When hexagonal LaAlCO (P6<sub>3</sub>mc) is calculated with DFT (PBEsol), the computed smallest direct gap is 1.497 eV.

We ran DD-RSH-CAM on trigonal La<sub>2</sub>CN<sub>2</sub>O<sub>2</sub> (P-3m1) and found that its computed smallest direct gap is 5.992 eV.

We ran vdW-DF3-opt2 on PbCO2Cl (C2/m) (+1% biaxial strain in the (010) plane) and found that its computed smallest direct gap is 3.087 eV.

We ran rev-vdW-DF2 on monoclinic Sn<sub>3</sub>O<sub>2</sub>I<sub>2</sub> (C2/m) and found that its computed smallest direct gap is 1.072 eV.

Measurements on Li2MgSnSe4 (orthorhombic diamond-like, Pmn21) find a band gap of 2.62 eV (powder, 300 K, UV-vis-NIR diffuse reflectance). When Li2MgSnSe4 (I-4) is calculated with hybrid DFT (HSE06), the computed smallest direct gap is 2.793 eV.

We ran hybrid DFT (HSE06) on MgHg3S2Se2 (R3m) and found that its computed smallest direct gap is 0.455 eV and its hole mass (harmonic mean over directions) is 0.158 m_e.

As measured, unstrained AlSb (zincblende, F-43m) has a smallest direct gap of 2.3 eV (0 K, at zone centre). When AlSb (F-43m) (-3.6% biaxial strain in the (001) plane, other dimensions held) is calculated with hybrid DFT (HSE06), the computed smallest direct gap is 2.834 eV, the energy relative to the unstrained cell is 33.33 meV/atom and the mean in-plane stress, positive in tension is -5.409 GPa.

We ran sX-LDA on trigonal MgZn<sub>2</sub>N<sub>2</sub> (P-3m1) (ε<sub>biax</sub> = +2% in the (0001) plane, all other strains zero) and found that its computed smallest direct gap is 1.075 eV.

We ran DFT (LDA) on cubic ordered Mg<sub>0.75</sub>Hg<sub>0.25</sub>Te (P-43m) (at a pressure of 2 GPa) and found that its computed smallest direct gap is 1.125 eV.

When tetragonal Tl<sub>2</sub>AlH<sub>5</sub> (P4/mmm) is calculated with SCAN, the computed smallest direct gap is 1.379 eV.

When trigonal Mg<sub>2</sub>ZnP<sub>2</sub> (P3m1) (lattice parameters set to Mg<sub>2</sub>ZnAs<sub>2</sub> values) is calculated with WC, the computed smallest direct gap is 0.871 eV.

We ran hybrid DFT (HSE06) on trigonal TiSnPtSe<sub>6</sub> (P312) (at a pressure of 1.5 GPa) and found that its computed smallest direct gap is 0.842 eV.

When monoclinic BaCuBiSe<sub>3</sub> (P2<sub>1</sub>/m) is calculated with hybrid DFT (HSE06), the computed smallest direct gap is 1.620 eV.

We ran DFT (r2SCAN) on monoclinic ordered LiAl<sub>0.5</sub>Ga<sub>0.5</sub>I<sub>4</sub> (C2) (uniaxial [001] strain of +0.75%) and found that its computed smallest direct gap is 3.156 eV.

We ran AM05 on orthorhombic ordered In<sub>0.25</sub>Al<sub>0.75</sub>P<sub>0.25</sub>As<sub>0.75</sub> (Pmm2) and found that its computed smallest direct gap is 1.282 eV.

We ran HSEsol on rhombohedral MgLa<sub>2</sub>HfO<sub>6</sub> (R-3) and found that its computed smallest direct gap is 6.370 eV and its hole mass (harmonic mean over directions) is 1.014 m_e.